Computed values

compound  symmetry  system  measured  theory  calculated E_gap [eV]
GeBi₂Te₄  -  2D slab, uniaxial strain εyy = +0.8%, y in-plane and ⊥ shortest lattice vector  -  HSE06@PBE  1.4
monoclinic Rb₁₂IClBr₁₀  C2/m  -  -  r2SCAN  4.5
NbNi3  Pmmn  +2.4% biaxial strain in the (010) plane, other dimensions held  -  revTPSS  0.0
trigonal LN  -  -  band gap = 4.2 eV (trigonal, single crystal)  TPSS  3.5
rhombohedral AgLi₆BiO₆  R3̄m  -  -  PBE0@PBE  2.7
B2 AuY  Pm3̄m  -  -  PW91  0.0
GaBN2  P3m1  +1.6% biaxial strain in the (0001) plane, other dimensions held  -  HSE06@PBE  4.4
hübnerite (manganese(II) tungstate)  -  nonmagnetic calculation  -  r2SCAN  0.0
TiTaW2Co12  Amm2  +0.75% biaxial strain in the (001) plane  -  PBEsol  0.0
monoclinic RbOH (rubidium hydroxide)  P2₁/m  biaxially strained by +1.5% in the (010) plane  -  GW (G0W0@PBE)  5.7
α-quartz germania  -  biaxially strained by +3% in the (0001) plane  unstrained GeO2 (hexagonal, quartz type, P3121): band gap = 6.6 eV  HSE06@PBE  5.2
PbVO4  I41/amd  -  -  HSE06  0.0
hexagonal BAs (boron arsenide)  P6₃/mmc  under uniaxial strain of +3% in the [112̄0] direction  unstrained BAs (zincblende, F-43m): band gap = 1.82 eV  B3PW91  0.0
tetragonal NaLiAsPN₄  I4̄  -  -  HSE06@PBE  5.5
InAl2Sb3  P3m1  -  -  PBE  0.4
monoclinic Al₄P₂AsSb  Cm  -  -  HSE06  1.4
orthorhombic Ca₂SrTi₃O₉  Cmmm  P = 4 GPa  -  GLLB-SC  4.0
Sn5Ge3O8  Imm2  +2.25% biaxial strain in the (001) plane  -  HSE06@PBE  1.2
lambda-manganese dioxide  -  ferromagnetic  MnO2 (P42/mnm): band gap = 0.26 eV (powder)  WC  0.4
trigonal Ga₄Se₃S  P3m1  biaxially strained by -1.5% in the (0001) plane  -  rev-vdW-DF2  1.0
cubic lanthanum orthoferrite  Pm3̄m  P = 4 GPa  -  LAK  0.0
monoclinic Ge₃Si₃N₈  Pm  -  -  TPSS  3.5
tetragonal Al₂PAs  P4̄m2  strained +1.5% in shear between [001] and [110]  -  PBE+D3  1.4
orthorhombic HfZr₂N₃  Immm  biaxially strained by +1% in the (100) plane  -  optB88-vdW  0.0
tetragonal Hg₃SiO₅  P4/nmm  with the lattice vectors of Cd₃SiO₅  -  PBEsol+D3(BJ)  0.0
tetragonal AuSbO₂  P4mm  -  -  LDA  0.0
tetragonal ZrTiS₄  P4̄m2  P = 8 GPa  -  LDA  0.0
monoclinic Sn₂LaTaO₆  C2/m  -  -  HSE06@PBE  2.4
tetragonal MgCd₂ZnTe₄  I4̄  -  -  HSE06@PBE  1.8
cubic Na₃NbSe₄  I4̄3m  -  -  LDA  1.1
rhombohedral Pb₂ZrTiO₆ (PZT 50/50)  R3m  -  -  rSCAN  2.9
Ga3AlP4  P3m1  -  -  GW (G0W0@PBEsol)  2.1